At the linear response in r2SCAN level, Mg2TiN2 in P-3m1 shows an electron-phonon coupling strength of 0.36.
According to linear response in r2SCAN, monoclinic Nb5HfC4 in C2/m, monoclinic has an electron-phonon coupling strength of 0.37.
At the linear response in r2SCAN level, hexagonal niobium digermanide in P6222, hexagonal shows an electron-phonon coupling strength of 0.70. When it is measured, the electron–phonon coupling constant is 0.51 (single crystal, by McMillan's formula, inverted McMillan equation).
According to linear response in r2SCAN, orthorhombic NiScSi in Pnma, orthorhombic has an electron-phonon coupling strength of 0.35.
At the linear response in r2SCAN level, orthorhombic In4AgSr in Cmcm, orthorhombic shows an electron-phonon coupling strength of 0.52.
At the linear response in r2SCAN level, tetragonal CdNi2Pr2 in P4/mbm, tetragonal shows an electron-phonon coupling strength of 0.47.
According to linear response in r2SCAN, orthorhombic Ga4CuCa in Cmcm, orthorhombic has an electron-phonon coupling strength of 0.57.
At the linear response in PBEsol level, cubic Ru6Ta2B in Fm-3m, cubic shows an electron-phonon coupling strength of 0.48.
At the linear response in r2SCAN level, Y5AsS4 in I4/m shows an electron-phonon coupling strength of 0.52.
At the linear response in PBEsol level, Ba2Zn6Ge3 in P-62m shows an electron-phonon coupling strength of 0.52.
According to linear response in PBEsol, monoclinic Sc8C2N3 in C2/m, monoclinic has an electron-phonon coupling strength of 0.14.
According to linear response in r2SCAN, rhombohedral CuPd2Si4 in R-3m, rhombohedral has an electron-phonon coupling strength of 0.93.
According to linear response in r2SCAN, hexagonal InPdCa in P-62m, hexagonal (spin-orbit: if heavy) has an electron-phonon coupling strength of 0.503.
According to linear response in PBEsol, tetragonal GaZnNi in P42/mmc, tetragonal has an electron-phonon coupling strength of 0.26.
According to linear response in r2SCAN, hexagonal Zn4NiPr in P-6m2, hexagonal has an electron-phonon coupling strength of 0.54.
According to linear response in r2SCAN, hexagonal Pd3Mg2Sc3 in P63/mcm, hexagonal has an electron-phonon coupling strength of 0.61.
At the linear response in PBEsol level, cubic Ir6Hf2B in Fm-3m, cubic shows an electron-phonon coupling strength of 0.23.
According to linear response in r2SCAN, tetragonal Ti2CN in P4/mmm, tetragonal has an electron-phonon coupling strength of 0.49.
At the linear response in PBEsol level, In2Ga in I4/mcm shows an electron-phonon coupling strength of 1.04.